Formula; Space group; Case; Functional; Remark; Result; observed
MgZn3SSe3; Cm, No. 8; antimony substitutional on magnesium (Sb_Mg), 1/4 substitution; DFT-r2SCAN; -; "lattice constant a 14.81 Å; length of lattice vector b 4.028 Å; cell length c 6.980 Å; mean dopant-site bond length (CN = 4) 2.790 Å; ΔV_atom/V_atom 1.809 %"; -
In2B25P27; I-4m2, No. 119; dopant pair: middle; DFT-HSE06; -; "calculated largest E_g near the Fermi energy 1.581 eV; calculated occupied-unoccupied gap 1.581 eV; pairwise interaction energy ΔE_int (positive = repulsive) -0.819 eV"; -
(110) Zr5TaZn4 surface; P4/mmm, No. 123; t_film = 9.4 Å; r²SCAN+D3(BJ); -; work function φ 4.0 eV; -
ZrIn3; -; (100) film, thickness ~11 Å, Al replacing the outermost In atoms; DFT-HSE06; -; calculated energy band gap 0.0 eV; -
PdPt3S8; C2/m, No. 12; -; PET-OMat-S (machine-learned potential); doubtful: the cell and its end members may not have kept one structure; mixing enthalpy with respect to Pnnm PtS2 and Pnnm PdS2 37.93 meV per atom; -
(010) Ga2AlNAs2 surface; Cm, No. 8; t_film = 7.5 Å; mBEEF; -; electron affinity χ 3.9 eV; -
Mg2AgO6I; R3, No. 146; neutral silver monovacancy (V_Ag), 40-atom supercell, referenced to the pure elements; DFT-HSE06; doubtful: it includes the strain energy of another functional's geometry; energy of formation 1.5 eV; -
TaPt2SSe5; Cm; neutral Pt vacancy (next to 1 S and 5 Se), 36-atom cell; r²SCAN+D3(BJ); -; "mean outward relaxation of the nearest neighbours around the defect 0.042 Å; largest host-atom relaxation distance 0.757 Å"; -
PbAl2ZrO6; P-3m1; (10-10) surface, 11.9 Å film; DFT-PBEsol; -; surface energy σ -0.2 J m⁻²; -
Mg4Pd5Cu; P4/mmm, No. 123; -; MACE-MPA-0 (machine-learned potential); -; formation enthalpy -0.6 eV atom⁻¹; -
ZrTi2Sn2S10; P3m1, No. 156; neutral zirconium-on-titanium antisite (Zr_Ti) (site 2 of 2), periodic cell with 45 atoms; r²SCAN+rVV10; -; "calculated largest E_g near the Fermi energy 0.729 eV; calculated occupied-unoccupied gap 0.729 eV"; -
Ca2RhPt3Sn4; P-4m2, No. 115; neutral tin monovacancy (V_Sn) (site 1 of 3), 30-atom supercell, referenced to the pure elements; DFT-PBEsol; -; energy of formation 1.8 eV; -
Nb2TiMoC4; I-4m2; neutral Nb-on-Ti antisite, 32-atom cell; DFT-r2SCAN; -; "mean outward relaxation of the nearest neighbours around the defect 0.026 Å; largest host-atom relaxation distance 0.109 Å"; -
LaAgSb2; P4/nmm, No. 129; -; WC; doubtful; density of electronic states g(E) within roughly 0.2 eV on either side of the Fermi level 0.241 states/eV per atom; -
Co8NiPt2; Cm, No. 8; -; DFT-HSE06; doubtful: the cells may be in different spin or electronic states, so their differences needn't come from the stated change; net magnetization 1.6 Bohr magnetons per atom; -
CuInSn; F-43m; -; PET-OMAD-S (machine-learned potential); without LO-TO splitting; top zone-centre optical mode 143 1/cm; -
Cu2ZnIn2Se2S3; Cm; -; DFT-PBEsol; -; "isotropic aggregate V_S 2.235 km s⁻¹; Debye temperature from elastic wave velocities 267.6 K"; -
(10-10) silver(I) fluoride surface; P63/mmc, No. 194; t_film = 5.3 Å; HSE12; doubtful: the cell's symmetry or starting geometry may have kept it from a lower structure; calculated energy band gap 1.9 eV; bulk AgF (Fm-3m): band gap = 2.8 eV (4.8 K)
(110) CrPd4 surface; I4/m, No. 87; t_film = 12.9 Å; DFT-PBEsol; not the ground state; net magnetization 0.6 Bohr magnetons per atom; -
GaAlNAs; Cm, No. 8; neutral aluminum monovacancy (V_Al) (next to 3 N), periodic cell with 36 atoms; DFT-PBEsol; doubtful: the result may have an error that comes from the set-up or the analysis; mean outward relaxation of the nearest neighbours around the defect 0.379 Å; -
KZnP; -; (11-20) film, about 8 Å thick, with Na for the outermost K; DFT (LDA); -; electron affinity χ 3.5 eV; -
Ag4Zn2Al; Cmmm; Sn substituting for Al, 1 in 4; r²SCAN+SOC; -; density of electronic states g(E) within roughly 0.4 eV on either side of the Fermi level 0.262 states/eV per atom; -
barium hexafluoronickelate(IV); R-3m, No. 166; (11-20) facet, t_film = 3.7 Å; HISS+SOC; -; calculated minimum direct band gap 5.146 eV; -
PdCuZn2; P4/mmm, No. 123; neutral copper-on-zinc antisite (Cu_Zn), periodic cell with 32 atoms; rev-vdW-DF2; -; density of electronic states g(E) within roughly 0.4 eV on either side of the Fermi level 0.333 states/eV per atom; -